Crystal; Space group; System; Theory; Remark; Result; observed
TiSi3NbC5; P3m1; -1% uniaxial strain along [0001]; DFT (PBEsol); -; average volume per atom 11.5 Å^3/atom; -
As4 Ge1 S8; F-43m; -; vdW-DF3-opt2; doubtful; electron effective mass m* 0.26 m_e; -
Au1 Mn2 Pd1 Sb2; P-4m2; -; DFT-LDA; -; average volume per atom 19.6 Å^3/atom; -
SrMg5Sn2O; Cm; -; HSE06 hybrid DFT; -; DOS within ~0.2 eV of EF 0.171 states/eV per atom; -
S2 Si1; C2/m; -; PBEsol+D3(BJ); doubtful; orientationally averaged effective hole mass (harmonic average) 0.405 m_e; -
ordered Mg0.1Zn0.3Cd0.6S0.2Te0.8; P1; -; DFT (PBEsol); -; ΔEf -0.47 eV/atom; -
Nb2O5; Pmma; -1% biaxial strain in the (001) plane; r2SCAN meta-GGA; -; average volume per atom 12.3 Å^3/atom; unstrained Nb2O5 (C2/c): volume = 11.91 Å³/atom (diffraction)
Ga2 Tl1; I4/mmm; -; DFT (PBEsol); -; calculated VBM–CBM gap 0.00 eV; -
Se1 Sn3 Te5 Zn3; P2/m; lattice fixed to that of Pb3Zn3SeTe5; DFT-LDA; -; DOS within ~0.4 eV of EF 0.257 states/eV per atom; -
As3 Gd2 Ir4 Mn1; P-4m2; -; PBEsol+SOC; -; calculated VBM–CBM gap 0.00 eV; -
C1 Ge4 Si4 Sn1; Cm; +0.75% equibiaxial strain in (100); GFN1-xTB (tight binding); -; "elastic strain energy 1.070 meV/atom; average of the two in-plane principal stresses (tension taken as positive) 1.099 GPa"; -
Ag1 B1 C4 N4; P-43m; +1.6% equibiaxial strain in (001); GAM; -; "50th-percentile optical transition energy 7.747 eV; elastic strain energy 0.129 meV/atom; average of the two in-plane principal stresses (tension taken as positive) 0.105 GPa"; -
C1 Ge9; I-4; -; DFT (PBEsol); -; calculated VBM–CBM gap 0.35 eV; -
Al1 Mg2 Y3; P-3m1; -; HSE06 hybrid DFT; -; DOS within ~0.2 eV of EF 0.621 states/eV per atom; -
VPtAl; P63/mmc; -; PBEsol+DMFT; -; "long-time d-shell moment in the paramagnet (maximum over sites) 1.731 μB; largest instantaneous d-electron local moment 2.468 μB; ratio of the quasiparticle effective mass to the band mass 2.883"; -
TiCr4Mo2; R-3m; -; r2SCAN meta-GGA; -; DOS within ~0.2 eV of EF 0.519 states/eV per atom; -
Fe5Co6Ga; Cmmm; +0.75% shear strain between [001] and [010]; r2SCAN meta-GGA; -; "DOS within ~0.4 eV of EF 0.274 states/eV per atom; spin polarization near EF 9.21 %; highest spin moment of any atom 3.092 μB; elastic strain energy 0.298 meV/atom; shear stress τ 1.112 GPa"; -
Au2 Be1 F4; I-42m; lattice fixed to that of BeAg2F4; r2SCAN meta-GGA; -; "nearest-neighbor distance averaged over all atoms 1.789 Å; average Au-site bond length (4 nearest neighbors) 2.394 Å"; -
LaCeCu2Ge2; P-6m2; -; DFT-LDA; -; "DOS within ~0.4 eV of EF 1.746 states/eV per atom; spin polarization near EF 34.62 %; highest spin moment of any atom 0.480 μB"; -
Gd2CuO4; I4/mmm; at 2 GPa; DFT (PBEsol); -; "DOS within ~0.2 eV of EF 0.114 states/eV per atom; spin polarization near EF 14.66 %; highest spin moment of any atom 6.771 μB"; -
Ag1 Au4 In1 Sn2; Pmm2; -; PET-MAD-S 1.6 (machine-learned potential); doubtful: it relaxed to a cell whose proportions differ from the given one's by over 8%; ΔEf 0.00 eV/atom; -
Cu1 Ga2 Sc4 Zn1; R-3m; -; PET-OMat-S (machine-learned potential); -; "elastic stiffness constant C44 34.86 GPa; polycrystalline Poisson's ratio ν (Hill average) 0.288; speed of sound (longitudinal, polycrystalline) 5.176 km s⁻¹; isotropic aggregate VS 2.825 km s⁻¹; Debye temperature from elastic constants 354.8 K"; -
Ce1 Hg1 Ni1; P-62m; -; HSE06 hybrid DFT; -; ΔEf -0.38 eV/atom; -
Cu1 P2 S6 V1; P2/c; -; rev-vdW-DF2; not the ground state; ΔEf -0.48 eV/atom; -